First-principles data

Within strained cells' levels (r²SCAN, without spin-orbit coupling), CdMg$_2$Se$_2$Te (Cmc2$_1$) is found to have a hole deformation potential of 1.6 eV.
Within r²SCAN+rVV10, Ba$_2$O$_{15}$P$_5$Rb (Pc) is found to have a volume of 14.8 Å^3/atom. When it is measured, the volume is 14.94 Å³/atom (173 K, diffraction).
Within Boltzmann equation in the hybrid HSE06, with Cu's mass set to 16, CuOSeY (P4/nmm) (temperature: 300, mass of: Cu, mass: 16.0) is found to have a wave-like tunneling fraction of κ$_L$ at 300 K from the HSE06 Boltzmann transport equation with one element's atomic mass altered of 5.46 %, a four-phonon scattering fraction for heat-carrying phonons at 300 K (BTE, HSE06, one element's mass changed) of 13.1 %, a MFP above which phonons carry half of the heat at 300 K (HSE06 Boltzmann transport, mass of one element altered) of 6.9 nm, a κ$_L$ along a at 300 K (HSE06 BTE, one element's mass changed) of 5.12 W/m-K, a κ$_{ph}$,b (300 K, HSE06 BTE, modified mass for one atomic species) of 5.12 W/m-K and a lattice thermal conductivity along the c axis at 300 K (BTE, HSE06) with the atomic mass of one element altered of 1.71 W/m-K.
The (110) surface of Ca2Ag5 (Ibam) was studied in r²SCAN, where its work function equals 2.94 eV.
Within HSE06, B$_2$C$_2$Mg (Pnnm) is found to have a calculated lowest direct bandgap of 2.61 eV.
Within r²SCAN+rVV10, from the optical spectrum, BiSc$_2$Te (P6$_3$/mmc) is found to have a conduction-electron plasma energy of 3.14 eV.
Within r²SCAN, CGaTi$_2$ MAX phase (P6$_3$/mmc) is found to have a heat of formation of -0.85 eV per atom.
zinc blende MgSe (F$\bar{4}$3m) was studied in DD-RSH-CAM with spin-orbit coupling, where its calculated difference between the lowest direct and fundamental band gaps (E$_{dir}$ − E$_g$) in DD-RSH-CAM equals 0.00 eV.
Within r²SCAN, the (01$\bar{1}$5) surface plane of Al$_3$Dy$_2$Fe$_{14}$ (R$\bar{3}$m) is found to have an E$_{surf}$ of 1.99 J/m^2.
Within an independent-particle absorption spectrum (r²SCAN, shifted to HSE06's gap), F$_3$Rb (P2$_1$2$_1$2$_1$) is found to have an Abbe number V$_d$ of 11.8, a long-wavelength birefringence in the independent-particle approximation of 0.353, a spread in the absorption edge across light polarizations of 0.03 eV, an independent-particle refractive index in the long-wavelength limit of 1.72, an independent-particle electronic dielectric constant of 2.95 and a calculated energy of the absorption threshold above the fundamental gap of 0.03 eV.
Within HSEsol, Cs3MnF7 (P4/mbm) (remark: the magnetic order is undecided) is found to have a total magnetic moment per atom of 0.27 μ_B/atom.
Bi$_2$SeTe$_2$ (R$\bar{3}$m) (temperature: 600, bands: hse06, doping: 19) was studied in r²SCAN's bands fitted to HSE06's (with spin-orbit coupling), where its HSE06+SOC band gap of the bands used (negative for band overlap) equals 0.36 eV.